Calculated properties

* Th3P4-type La3S4: PBE elastic stiffness c33 108 GPa, elastic stiffness c44 28.2 GPa, elastic stiffness c66 28.2 GPa
* YB6 (Pm-3m): revPBE+D3 elastic stiffness c33 481 GPa, elastic stiffness c44 33.7 GPa, elastic stiffness c66 33.7 GPa
* spinel ZnCr2S4: revPBE elastic stiffness c33 124 GPa, elastic stiffness c44 44.6 GPa, elastic stiffness c66 44.6 GPa
* Ta4AlC3 (P63/mmc): PBE+D3 elastic stiffness c33 442 GPa, elastic stiffness c44 154 GPa, elastic stiffness c66 172 GPa
* rhombohedral Bi: RPBE elastic stiffness c33 15.3 GPa, elastic stiffness c44 5.5 GPa, elastic stiffness c66 18.4 GPa [experimental value: C33 = 37 GPa (trigonal, single crystal, 298 K), C44 = 11.3 GPa (single crystal, 293 K, ultrasonic), C66 = 19.4 GPa (single crystal, 301 K)]
* CdSiP2 (I-42d): r2SCAN elastic stiffness c33 110 GPa, elastic stiffness c44 57.9 GPa, elastic stiffness c66 54.0 GPa
* cubic Sc2O3 (Ia-3): BLYP elastic stiffness c33 259 GPa, elastic stiffness c44 82.5 GPa, elastic stiffness c66 82.5 GPa
* 3C-Ag: LAK elastic stiffness c33 81.3 GPa, elastic stiffness c44 30.5 GPa, elastic stiffness c66 30.5 GPa [experimental value: C44 = 46.1 GPa (A1, single crystal, 298 K, adiabatic)]
* CuSe3Br (Pmna): revTPSS elastic stiffness c33 52.1 GPa, elastic stiffness c44 13.2 GPa, elastic stiffness c66 9.2 GPa
* CeRhIn5 (P4/mmm): BLYP elastic stiffness c33 87.4 GPa, elastic stiffness c44 27.5 GPa, elastic stiffness c66 27.8 GPa [experimental value: C33 = 141.4 GPa (tetragonal HoCoGa5 type, single crystal, 300 K, resonant ultrasound spectroscopy), C44 = 43.4 GPa (tetragonal HoCoGa5 type, single crystal, 300 K, resonant ultrasound spectroscopy), C66 = 41.8 GPa (tetragonal HoCoGa5 type, single crystal, 300 K, resonant ultrasound spectroscopy)]
* CuMnO2 (C2/m): r²SCAN+U elastic stiffness c33 400 GPa, elastic stiffness c44 29.7 GPa, elastic stiffness c66 44.7 GPa
* CsCl-type TlBr (Pm-3m): vdW-DF-cx elastic stiffness c33 43.4 GPa, elastic stiffness c44 11.6 GPa, elastic stiffness c66 11.6 GPa [experimental value: C44 = 7.56 GPa (cubic, single crystal, 293 K)]
* layered perovskite Sr2RuO4 (I4/mmm): vdW-DF3-opt2 elastic stiffness c33 248 GPa, elastic stiffness c44 63.5 GPa, elastic stiffness c66 61.2 GPa [experimental value: C33 = 257.2 GPa (tetragonal layered perovskite, single crystal, 4 K, resonant ultrasound spectroscopy), C44 = 69.5 GPa (tetragonal layered perovskite, single crystal, 4 K, resonant ultrasound spectroscopy), C66 = 65.5 GPa (tetragonal layered perovskite, single crystal, 4 K, resonant ultrasound spectroscopy)]
* Ti3AlC2 MAX phase: MS2 elastic stiffness c33 319 GPa, elastic stiffness c44 132 GPa, elastic stiffness c66 152 GPa
* LiYF4 (I41/a): LDA elastic stiffness c33 184 GPa, elastic stiffness c44 41.8 GPa, elastic stiffness c66 22.3 GPa [experimental value: C33 = 156 GPa (single crystal), C44 = 40.9 GPa (single crystal), C66 = 17.7 GPa (single crystal)]
* inyoite (CaB3O3(OH)5·4H2O): rev-vdW-DF2 (remark: it relaxed far from the starting structure) elastic stiffness c33 52.5 GPa, elastic stiffness c44 26.1 GPa, elastic stiffness c66 15.9 GPa
* chalcopyrite CuInTe2: vdW-DF2 elastic stiffness c33 45.9 GPa, elastic stiffness c44 21.3 GPa, elastic stiffness c66 21.7 GPa
* wurtzite CdS (P63mc): RPBE elastic stiffness c33 78.4 GPa, elastic stiffness c44 15.1 GPa, elastic stiffness c66 16.7 GPa [experimental value: C33 = 93.8 GPa, C44 = 14.9 GPa, C66 = 16.05 GPa (hexagonal, single crystal)]
* monazite CePO4: RPBE elastic stiffness c33 96.1 GPa, elastic stiffness c44 40.4 GPa, elastic stiffness c66 40.4 GPa
* KPb2Cl5 (P21/c): RPBE elastic stiffness c33 19.9 GPa, elastic stiffness c44 4.3 GPa, elastic stiffness c66 4.5 GPa
* CuH (P63mc): PBE elastic stiffness c33 153 GPa, elastic stiffness c44 34.3 GPa, elastic stiffness c66 32.4 GPa
* fluorite-type SrF2: r2SCAN elastic stiffness c33 129 GPa, elastic stiffness c44 33.9 GPa, elastic stiffness c66 33.9 GPa [experimental value: C44 = 31.7 GPa (single crystal)]
* zinc-blende CdSe (F-43m): optB88-vdW elastic stiffness c33 57.5 GPa, elastic stiffness c44 20.2 GPa, elastic stiffness c66 20.2 GPa
* B2 RuAl (Pm-3m): rev-vdW-DF2 elastic stiffness c33 327 GPa, elastic stiffness c44 126 GPa, elastic stiffness c66 126 GPa
* hcp Ru (P63/mmc): revPBE elastic stiffness c33 620 GPa, elastic stiffness c44 180 GPa, elastic stiffness c66 187 GPa [experimental value: C33 = 624 GPa (hcp, 300 K), C44 = 189.2 GPa (hexagonal, single crystal, 293 K, ultrasonic), C66 = 191.3 GPa (hcp, single crystal, 173 K)]
* rock-salt MgO: revPBE+D3 elastic stiffness c33 316 GPa, elastic stiffness c44 146 GPa, elastic stiffness c66 146 GPa [experimental value: C44 = 148 GPa (single crystal, 298 K, adiabatic)]
* PdCrO2 (R-3m): vdW-DF-cx elastic stiffness c33 539 GPa, elastic stiffness c44 48.3 GPa, elastic stiffness c66 57.9 GPa
* beta1-Ni3Si: MS2 elastic stiffness c33 360 GPa, elastic stiffness c44 143 GPa, elastic stiffness c66 143 GPa
* WB4 (P63/mmc): PBE elastic stiffness c33 970 GPa, elastic stiffness c44 156 GPa, elastic stiffness c66 216 GPa
* YbP (Fm-3m): AM05 elastic stiffness c33 189 GPa, elastic stiffness c44 25.8 GPa, elastic stiffness c66 25.8 GPa [experimental value: C44 = 62 GPa (NaCl structure, single crystal, Brillouin scattering)]
* cubic Mg2Sn: LAK elastic stiffness c33 79.6 GPa, elastic stiffness c44 37.8 GPa, elastic stiffness c66 37.8 GPa [experimental value: C44 = 36.6 GPa (sound velocities)]
* RTP (RbTiO(PO4)): rVV10 elastic stiffness c33 158 GPa, elastic stiffness c44 52.1 GPa, elastic stiffness c66 43.9 GPa